Computed values

- RbK5P2 (P3m1): PET-OMat-S (machine-learned potential) ΔEf -0.21 eV per atom
- HfPt5 (Cmmm): MS-B86bl (remark: doubtful: it includes the strain energy of another functional's geometry) ΔEf -0.76 eV per atom
- Ca2RuGa3 (R-3m): mBEEF (remark: doubtful: it includes the strain energy of another functional's geometry) ΔEf -0.44 eV per atom
- ZnInGaSnN4 (Pm): r²SCAN ΔEf -0.16 eV per atom
- Hg2AlBiO6 (R3): MACE-MPA-0 (machine-learned potential) ΔEf -1.25 eV per atom
- MnP-type PtGe (Pnma): rSCAN (remark: doubtful: it includes the strain energy of another functional's geometry) ΔEf -0.47 eV per atom [experiment: formation enthalpy = -91 kJ/mol (by direct synthesis calorimetry)]
- TaRu2Si (P4/mmm): LDA ΔEf -0.54 eV per atom
- CaOs2Al3 (P4/mmm): TM ΔEf -0.25 eV per atom
- PtPdIn (C2/m): HSE ΔEf -0.65 eV per atom
- Sr2AuAl (R3m): AM05 ΔEf -0.42 eV per atom
- Nb3CN2 (Amm2): PET-OMat-S (machine-learned potential) ΔEf -0.78 eV per atom
- Ge2SSe2Te (P3m1): r²SCAN (remark: doubtful: it includes the strain energy of another functional's geometry) ΔEf -0.07 eV per atom
- CdHgO2 (R-3m): HSE ΔEf -0.70 eV per atom
- BeZn2S2Se (I-4m2): r²SCAN ΔEf -0.97 eV per atom
- Au3GaSb2 (I4/mmm): GGA-PBEsol ΔEf -0.05 eV per atom
- Cd3Be2S4Te (R3m): GGA-PBEsol ΔEf -0.62 eV per atom
- RuRh4Ga5 (P4/mmm): r²SCAN ΔEf -0.67 eV per atom
- Ti6HfSiC4 (P-6m2): vdW-DF2 ΔEf -0.72 eV per atom
- Pb3Hg2S3Te2 (R3m): r²SCAN ΔEf -0.36 eV per atom
- Pb2AlTaO6 (Pmm2): LDA (remark: doubtful: it includes the strain energy of another functional's geometry) ΔEf -2.73 eV per atom
- CsRbLi2Zn2S4 (C2): LDA ΔEf -1.22 eV per atom
- Li3Y2ScS3Te3 (P31m): PET-MAD-S 1.6 (machine-learned potential) ΔEf -1.78 eV per atom
- Ba2RuTlO6 (Fm-3m): optB88-vdW (remark: not the ground state) ΔEf -2.09 eV per atom
- Cu2InGaSe4 (I-42m): PBEsol+D3(BJ) (remark: doubtful: it includes the strain energy of another functional's geometry) ΔEf -0.36 eV per atom
- TiNbTaC3 (Imm2): SevenNet-l3i5 (machine-learned potential) ΔEf -0.74 eV per atom
- Ca3AsBr3 (Pm-3m): PET-MAD-S 1.6 (machine-learned potential) ΔEf -2.13 eV per atom
- In7P4As2Sb (R3m): PET-OMat-S (machine-learned potential) ΔEf -0.19 eV per atom
- NiZnTe (P4/nmm): r²SCAN ΔEf -0.11 eV per atom
- Ca3SnF2 (Cmcm): r²SCAN ΔEf -2.50 eV per atom
- Mg2NiCu (Fm-3m): GGA-PBEsol ΔEf -0.07 eV per atom
- TiGe3O8 (P2/m): r²SCAN ΔEf -2.19 eV per atom
- Sc3HfGa2C2 (P3m1): HSE (remark: doubtful: it includes the strain energy of another functional's geometry) ΔEf -0.72 eV per atom